According to DFT-PBEsol, corundum V₂O₃ [R3̄c] (-2% biaxial strain in the (11-20) plane) has an average volume per atom of 9.2 Å³ per atom. Experiment gives unstrained V2O3 (R-3c) a volume of 9.86 Å³/atom (diffraction). At the HISS level, ZrMgSi [P6̄m2] shows an average volume per atom of 18.2 Å³ per atom. At the DFT-r2SCAN level, MgGa₂Se₂STe [P1] shows an average distance from S to its 3 nearest neighbors of 2.360 angstrom. According to DFT-r2SCAN, Sc2HfIr2 [P-3m1] has an a of 4.475 angstrom, a c of 5.680 angstrom, a ρ_calc of 11.01 g cm⁻³, a mean nearest-neighbour (NN) spacing of 2.759 angstrom, a min. Sc–1NN distance of 2.790 angstrom and a maximum first-shell bond length around scandium of 3.244 angstrom.